First-principles data

1. Pd$_{3}$Rb$_{2}$Se$_{4}$ (Fddd), biaxially strained by +1.5% in the (001) plane: PBEsol calculated E$_{gap}$ 0.9 eV
2. ScLaGe (I4/mmm): PBEsol (remark: without LO-TO splitting) highest-frequency Γ mode without LO–TO splitting 243 cm⁻¹
3. ScLiBa$_{2}$O$_{4}$ (P4/mmm), biaxially strained by +0.5% in the (001) plane: PBEsol volume per atom 17 Å³/atom
4. ZnGeO$_{2}$ (C2/m), under an applied pressure of 6 GPa: PBE+D2 calculated min. direct gap 1.645 eV
5. SnCSi$_{2}$O$_{8}$ (C2), biaxially strained by -0.75% in the (001) plane: PBEsol (remark: doubtful: it includes the strain energy of another functional's geometry) E$_{strain}$ -3.268 meV atom⁻¹
6. vanadium(III) nitride (P6$_{3}$mc): revPBE (remark: doubtful) electronic density of states near the Fermi level (within about 0.2 eV) 0.526 states/eV per atom, Fermi-surface average of v$_{F}$ 2.235 10⁵ m/s
7. Zr$_{3}$HfO$_{8}$ (P$\bar{4}$m2), +1.2% [001] uniaxial strain: PBEsol (remark: doubtful) hole effective mass (harmonic mean over directions) 1.270 m₀
8. Mg$_{2}$CaSb$_{2}$ (P$\bar{3}$m1), uniaxially strained by +2.4% along [1$\bar{1}$00], zero transverse strain: PBE hole effective mass (harmonic mean over directions) 0.204 m₀, E$_{strain}$ 3.870 meV atom⁻¹, uniaxial stress (tension positive) 1.775 GPa
9. ZnHgCdSe$_{3}$ (P3m1): Stillinger-Weber (force field) volume per atom 26 Å³/atom
10. NiCo$_{3}$RuSi$_{10}$ (Imm2), under biaxial strain of +3% in the (001) plane, other dimensions fixed: r²SCAN electronic density of states near the Fermi level (within about 0.4 eV) 0.373 states/eV per atom, average in-plane stress (σ$_{xx}$ + σ$_{yy}$)/2 (tensile > 0) 11.09 GPa
11. HgCdSTe (P3m1), biaxially strained by -1.5% in the (0001) plane: PBEsol (remark: without LO-TO splitting) highest-frequency Γ mode without LO–TO splitting 260 cm⁻¹
12. GaScN$_{2}$ (P3m1): LDA calculated min. direct gap 2.445 eV
13. Al$_{4}$Ni$_{3}$ (C2/m), uniaxially strained by +1% along [001], zero transverse strain: LDA electronic density of states near the Fermi level (within about 0.2 eV) 0.475 states/eV per atom
14. Ga$_{2}$IrMn (P4/mmm): BLYP electronic density of states near the Fermi level (within about 0.2 eV) 0.388 states/eV per atom, Fermi-surface average of v$_{F}$ 5.590 10⁵ m/s, spin polarisation of the electronic states near the Fermi level -11.32 %, maximum atom-resolved spin moment 2.385 Bohr magnetons
15. GeO2 (P3121), at 6 GPa: PBE enthalpy relative to the P6222 phase -221.3 meV atom⁻¹
16. Ga$_{5}$P$_{3}$As$_{2}$ (Cm): PBEsol (remark: doubtful) electron effective mass 0.08 m₀
17. cassiterite (tin(IV) oxide): PBEsol volume per atom 12 Å³/atom [expt.: volume 11.91 Å³/atom (diffraction)]
18. MgB$_{2}$Cl$_{8}$ (P$\bar{3}$m1): PBE0@PBE calculated E$_{gap}$ 5.7 eV
19. PbSbAsO$_{6}$ (P312), biaxially strained by +1% in the (0001) plane: PBE a-axis length 5.238 Å, cell parameter along the c axis 5.455 Å, volumetric mass density 6.404 g cm⁻³, mean distance to the closest neighbouring atom 1.985 Å, minimum first-shell coordination distance d$_{min}$ of Pb 2.596 Å, longest Pb–X distance (X = first-shell neighbor) 2.596 Å
20. Sc$_{2}$Ge$_{2}$S$_{5}$ (P$\bar{3}$m1): rVV10 (remark: without LO-TO splitting) highest-frequency Γ mode without LO–TO splitting 337 cm⁻¹
21. Co$_{12}$Hf$_{2}$P$_{7}$ (P$\bar{6}$), treated as non-magnetic: LAK (remark: doubtful) electronic density of states near the Fermi level (within about 0.4 eV) 0.763 states/eV per atom
22. Al$_{3}$Ge$_{2}$ (P4/mbm): r²SCAN volumetric mass density 4.307 g cm⁻³, mean distance to the closest neighbouring atom 2.693 Å, a-axis length 7.668 Å, cell parameter along the c axis 2.967 Å, mean first-shell distance ⟨R⟩ for the Al site 2.747 Å
23. EuNi4C (P6/mmm): PBE+U a-axis length 5.139 Å, cell parameter along the c axis 6.696 Å
24. Sb$_{4}$Al$_{2}$P$_{3}$As$_{3}$ (P3m1), under an applied pressure of 3 GPa: PBE+D3(BJ) (V − V$_{0}$)/V$_{0}$ -8.633 %
25. KNaZn2F6 (Fm-3m), at 12 GPa: HSE03 calculated E$_{gap}$ 5.7 eV
26. Mo$_{3}$WS$_{6}$Se$_{2}$ (P3m1), under biaxial strain of +4.5% in the (0001) plane, other dimensions fixed: GFN1-xTB (tight binding) (remark: doubtful: it relaxed to a cell whose proportions differ from the given one's by over 8%) calculated min. direct gap 0.362 eV
27. Ni$_{2}$PtFe (Pmma): PBE net spin moment 1.2 μB/atom
28. ScGd (Pm-3m): LDA (remark: not the ground state) volumetric mass density 6.593 g cm⁻³, mean distance to the closest neighbouring atom 3.210 Å, a-axis length 3.707 Å, average Sc-site bond length (8 nearest neighbors) 3.210 Å
29. W$_{2}$Ti (Fmmm): PBEsol volumetric mass density 14.67 g cm⁻³, mean distance to the closest neighbouring atom 2.714 Å, a-axis length 3.143 Å, unit cell dimension b 4.484 Å, cell parameter along the c axis 13.35 Å, average Ti-site bond length (8 nearest neighbors) 2.736 Å
30. ZnSnSi$_{2}$O$_{6}$ (C2/c), biaxially strained by +1.5% in the (100) plane: rSCAN hole effective mass (harmonic mean over directions) 4.285 m₀
31. graphite (C) (P63/mmc), +2.25% shear strain between [1-100] and [11-20]: vdW-DF-cx calculated E$_{gap}$ 0.0 eV [expt.: unstrained C (graphite, P63/mmc): band gap 0.0 eV (0 K)]
32. Ti$_{2}$ZrHfSe$_{8}$ (P3m1), biaxially strained by -1% in the (0001) plane: rev-vdW-DF2 electronic density of states near the Fermi level (within about 0.4 eV) 0.303 states/eV per atom, E$_{strain}$ 1.969 meV atom⁻¹, average in-plane stress (σ$_{xx}$ + σ$_{yy}$)/2 (tensile > 0) -1.289 GPa